{"formula": "2H-Ag(0001)", "case": "9.5 Å thick", "measured": "Ag (Fm-3m): mean surface energy = 1.14 J/m² (crystal-vapor)", "xc": "r²SCAN+D3(BJ)", "remark": "doubtful: it includes the strain energy of another functional's geometry", "specific surface energy [J/m^2]": 1.27}
{"formula": "tetragonal RuAl2 intermetallic", "sg": "I4/mmm", "case": "(100) surface, 9.5 Å thick", "measured": "bulk RuAl2 (Fddd): band gap = 0.3 eV (polycrystal, 95% dense, Arrhenius fit of resistivity above 500 K)", "xc": "TPSS", "theoretical band gap E_g [eV]": 0.00}
{"formula": "orthorhombic Si6C5Ge", "sg": "Pmm2", "case": "neutral Ge antisite on the C site (Ge_{C}) (site 1 of 3), simulation box of 48 atoms", "xc": "PBEsol", "D(E) averaged from about 0.4 eV below to about 0.4 eV above E_F [states/eV per atom]": 0.081}
{"formula": "monoclinic TiNb2TaC4 (titanium niobium tantalum carbide)", "sg": "P2/m", "case": "substitutional W impurity at the Ta site (W_{Ta}), sublattice concentration 1/4", "xc": "r2SCAN", "substitution energy E_sub [eV]": 1.72}
{"formula": "NaCl-type SnSe(001)", "case": "6.0 Å thick", "measured": "SnSe (orthorhombic (GeS-type, Pnma)): electron affinity = 4.03 eV ((100) face, photoemission plus optical absorption)", "xc": "PBEsol", "E_vac − E_CBM [eV]": 3.44}
{"formula": "diamond cubic Si", "sg": "Fd-3m", "measured": "bulk modulus = 98 GPa (diamond)", "xc": "PBEsol", "bulk modulus B [GPa]": 94}
{"formula": "rock-salt KI(001)", "case": "14.0 Å thick", "measured": "bulk KI (rocksalt, Fm-3m): band gap = 6.0 eV", "xc": "HSE06@PBE", "theoretical E_g^dir [eV]": 4.943}
{"formula": "rhombohedral LiVO2 (lithium vanadium oxide)", "sg": "R-3m", "case": "(11-20) surface, 5.5 Å thick", "xc": "AM05", "D(E) averaged from about 0.2 eV below to about 0.2 eV above E_F [states/eV per atom]": 0.098}
{"formula": "trigonal PtNiAl3 intermetallic", "sg": "P3m1", "case": "substitutional Ga impurity at the Ni site (Ga_{Ni}), sublattice concentration 1/6", "xc": "r2SCAN", "D(E) averaged from about 0.4 eV below to about 0.4 eV above E_F [states/eV per atom]": 0.200}
{"formula": "rhombohedral ScGaAl2O6 (scandium gallium aluminum oxide)", "sg": "R3", "case": "neutral missing O atom (v_{O}) (site 2 of 2), simulation box of 40 atoms", "xc": "rSCAN", "theoretical width of the largest electronic gap close to E_F [eV]": 3.464, "theoretical energy separation between the highest filled and lowest empty states [eV]": 3.464}
{"formula": "VMoN2", "sg": "P-3m1", "case": "neutral V vacancy, 36-atom cell", "xc": "PBE", "mean radial displacement of the defect's first coordination shell (positive outward) [Å]": 0.054, "largest displacement magnitude among host-lattice atoms [Å]": 0.133}
{"formula": "Ti4MoN5", "sg": "C2/m", "case": "neutral Ti vacancy (site 1 of 2), 30-atom cell", "xc": "r2SCAN", "D(E) averaged from about 0.4 eV below to about 0.4 eV above E_F [states/eV per atom]": 0.321}
{"formula": "TiHfCN", "sg": "R3m", "case": "(11-20) surface, 9.5 Å film", "xc": "r²SCAN+SOC", "E_vac − E_F [eV]": 3.24}
{"formula": "monoclinic ordered NiPdGe0.5Si1.5", "sg": "Pm", "xc": "LDA", "remark": "doubtful: it includes the strain energy of another functional's geometry", "heat of formation [eV per atom]": -0.52}
{"formula": "monoclinic Pt2Al9 intermetallic", "sg": "P21/c", "case": "(001) surface, 8.8 Å thick", "xc": "WC", "remark": "doubtful: it includes the strain energy of another functional's geometry", "specific surface energy [J/m^2]": 1.48}
{"formula": "monoclinic Al5InP3As3", "sg": "Cm", "case": "substitutional Si impurity at the As site (Si_{As}) (site 2 of 2), 11.1% Si substitution", "xc": "PBEsol", "lattice parameter a [Å]": 6.915, "unit cell dimension b [Å]": 11.84, "lattice parameter c [Å]": 6.965, "average nearest-neighbor distance at the 4-coordinate dopant site [Å]": 2.446, "atomic volume change ΔΩ/Ω_0 [%]": -0.032}
{"formula": "YCN", "sg": "C2/m", "case": "(010) surface, 9.3 Å film", "xc": "r2SCAN", "specific surface energy [J/m^2]": 1.34}
{"formula": "beta-Si3N4", "sg": "P63/m", "case": "neutral missing N atom (v_{N}) (site 1 of 2), in the nitrogen-rich limit, using a cell of 28 atoms", "xc": "PBEsol", "remark": "doubtful", "formation energy E_f [eV]": 5.84}
{"formula": "C11b NbSi2(001)", "case": "16.4 Å thick", "xc": "MACE-MPA-0 (machine-learned potential)", "specific surface energy [J/m^2]": 1.92}
{"formula": "Ge6Si5C", "sg": "P3m1", "case": "neutral Si vacancy (site 5 of 5), 36-atom cell", "xc": "PBEsol", "D(E) averaged from about 0.4 eV below to about 0.4 eV above E_F [states/eV per atom]": 0.209}
{"formula": "trigonal Li4S3O", "sg": "P3m1", "xc": "MACE-MPA-0 (machine-learned potential)", "frequency of the highest optical mode at Γ in the computed cell [cm⁻¹]": 674.9}
{"formula": "WC-type MoP(11-20)", "case": "9.6 Å thick", "xc": "r2SCAN", "remark": "doubtful: it includes the strain energy of another functional's geometry", "specific surface energy [J/m^2]": 2.57}
{"formula": "CsOs2O6", "sg": "I41/amd", "case": "neutral O vacancy, 36-atom cell", "xc": "r2SCAN", "remark": "doubtful: the average over energy may be far from the value at the Fermi level itself, and can even change the other way", "D(E) averaged from about 0.4 eV below to about 0.4 eV above E_F [states/eV per atom]": 0.524}
{"formula": "CoNiSi4", "sg": "P4/mmm", "case": "(101) surface, 9.2 Å film", "xc": "PBE", "remark": "doubtful: it includes the strain energy of another functional's geometry", "specific surface energy [J/m^2]": 1.34}